DFT results

ordered Ba₀.₇₅Sr₀.₂₅MnO₃ (space group P3̄m1) by DFT-PBE (remark: not the ground state) -> density 5.851 g/cm³, mean distance to the nearest neighbour 2.110 Å, lattice constant a 5.662 Å, lattice constant c 9.316 Å, mean distance from Sr to its 12 nearest neighbours 2.891 Å, mean distance from Ba to its 12 nearest neighbours 2.862 Å
Hf5CP3N (space group Cm) by DFT-r2SCAN -> density 10.69 g/cm³, mean distance to the nearest neighbour 2.327 Å, lattice constant a 10.92 Å, lattice constant b 5.012 Å, lattice constant c 7.904 Å, β of the conventional cell 133.4 °
ordered Na₂AuSb₀.₅As₀.₅ (space group Amm2) by DFT-PBE -> density 5.686 g/cm³, mean distance to the nearest neighbour 2.830 Å, lattice constant a 5.947 Å, lattice constant b 9.161 Å, lattice constant c 7.317 Å, mean distance from Sb to its 2 nearest neighbours 2.695 Å
α-PbO2-type O₂Si by DFT-r2SCAN -> density 4.346 g/cm³, mean distance to the nearest neighbour 1.763 Å, lattice constant a 4.072 Å, lattice constant b 5.030 Å, lattice constant c 4.483 Å, mean distance from Si to its 6 nearest neighbours 1.782 Å; vs observed: density = 4.3 g/cm³ (seifertite), a = 4.099, b = 5.018, c = 4.547 Å (powder, on the paper's own axes)